Crystal  Space group  System  Functional  Remark  Result  experimental value
GeHf3Si2V3  P-62m  -  PBEsol  without LO-TO splitting  highest phonon wavenumber at q = 0 (without LO–TO splitting) 364 1/cm  -
AsMnOSi  Pmma  -  MS-B86bl  not the ground state  net magnetic moment μ 0.83 μ_B/atom  -
Hf2Mo  C2/m  using the Ti2Mo cell parameters  HSE06  -  density of electronic states g(E) within roughly 0.2 eV on either side of the Fermi level 0.608 states/eV per atom  -
Fe2CoGe  P4/mmm  -  MACE-MPA-0 (machine-learned potential)  -  softest optical mode frequency at q = 0 (negative if unstable) 139.2 1/cm  -
Hf3O8Zr  P-4m2  -1% (110) biaxial strain  optB88-vdW  -  average volume per atom 11.2 Å³/atom  -
Nb3Mo2Al  P4/mmm  -  MACE-MPA-0 (machine-learned potential)  -  compression modulus 184 GPa  -
O4Se2V3  P3m1  -  PBEsol+DMFT  -  largest local d moment surviving at long times in the paramagnet 0.571 μB; maximum equal-time d-shell moment 1.909 μB; ratio of the quasiparticle effective mass to the band mass 1.750  -
BaGe2Te3  P-3m1  -  PET-MAD-S 1.6 (machine-learned potential)  without LO-TO splitting  highest phonon wavenumber at q = 0 (without LO–TO splitting) 172 1/cm  -
BiCs2I6In  R3  -  PET-MAD-S 1.6 (machine-learned potential)  doubtful; without LO-TO splitting  highest phonon wavenumber at q = 0 (without LO–TO splitting) 114 1/cm  -
C2Cr2MoTa  Pm  -  HSE06  -  compression modulus 299 GPa  -
Ge2Pd2SeTe  P21  -  r²SCAN  -  formation energy per atom -0.34 eV atom⁻¹  -
AgSe3Sn2  Immm  -1% (001) biaxial strain  TPSS  -  density of electronic states g(E) within roughly 0.2 eV on either side of the Fermi level 0.344 states/eV per atom  -
Au2Sb2Sn  P3m1  -  PET-MAD-S 1.6 (machine-learned potential)  -  formation energy per atom 0.08 eV atom⁻¹  -
strontium nickelate  P63mc  -  r²SCAN  -  unit-cell parameter a 5.392 Å; c-axis length 4.771 Å; mass density 5.372 g/cc; mean nearest-neighbour distance 2.026 Å  -
β-bismuth niobate  -  -  MS-PBEl  -  calculated smallest valence-to-conduction band gap at the same k-point 2.856 eV  band gap = 3.36 eV (powder, diffuse reflectance)
BaCaO6Ti2  Pmm2  -2.4% (100) biaxial strain  PBEsol  -  average volume per atom 11.7 Å³/atom  -